Simulation summary

CdC4HO4N3·2H2O [P21/c] by r²SCAN+rVV10 -> V/N 9.9 Å³/atom [experiment: volume = 10.47 Å³/atom (298 K, diffraction)]
intermetallic Nb3W [Fm-3m], (3 3 1) slab by DFT (r2SCAN) -> specific surface energy 2.68 J/m²
monoclinic silver dimolybdate by DFT (r2SCAN) -> incompressibility 66 GPa
sulvanite-type copper tantalum sulfide [P-43m] by hybrid DFT (HSE06) -> formation energy -0.76 eV per atom
intermetallic Tm5Ni2Bi [I4/mcm] by DFT (r2SCAN) -> V/N 23.6 Å³/atom
Y2Al3Si [R-3m], (02-21) surface by DFT (r2SCAN) -> work function φ 3.69 eV
Hf3SiN2 [P63/mmc], (10-10) slab by DFT (PBEsol) -> specific surface energy 1.85 J/m²
Zr3BN [Cmcm], (1 3 0) slab by DFT (r2SCAN) -> work function φ 3.65 eV
VCl3·6H2O [P21/c] by hybrid DFT (HSE06) -> theoretical E_g 3.43 eV
Rb2MoS4 (rubidium tetrathiomolybdate) [Pnma] by DFT (r2SCAN) -> incompressibility 16 GPa
Ti2TaSn [Cmcm] by DFT (r2SCAN) -> density ρ 9.17 g cm⁻³, E_hull (compound itself excluded from the hull) -9 meV atom⁻¹, cohesive energy 5.45 eV per atom, DOS(E_F) 0.86 per eV per atom
elpasolite Cs2NaScF6 [Fm-3m], (1 1 1) slab by HSE06, as a correction to r²SCAN+rVV10 (remark: about 1.7 eV more on a face of like energy) -> IP (HSE06) 7.98 eV, HSE06 electron affinity -1.45 eV